Simulation summary

formula & symmetry & system & measured & method & remark & volume [Å³ per atom] \\
\hline
GaCl3 & P-1 & at 3 GPa & GaCl3 (C2/m) at ambient pressure: volume 29.31 Å³/atom (diffraction) & rVV10 & - & 22.8 \\
Hf2N2Se & C2/m & - & - & PET-OMat-S (machine-learned potential) & - & 15.1 \\
Au2HgSiSSe3 & Cm & - & - & PBEsol & doubtful: it relaxed to a cell whose proportions differ from the given one's by over 8% & 23.5 \\
ZnGaAlS4 & I-4 & - & - & PBEsol & - & 20.4 \\
Ca2Ir3Si & R-3m & - & - & PET-MAD-S 1.6 (machine-learned potential) & - & 17.2 \\
Ag5Pt & Pmmm & - & - & r²SCAN+rVV10 & - & 16.5 \\
ZrVSn & I4/mmm & - & - & MS1 & - & 19.4 \\
Pd2CuAl & I4/mmm & - & - & HSE06 & - & 13.7 \\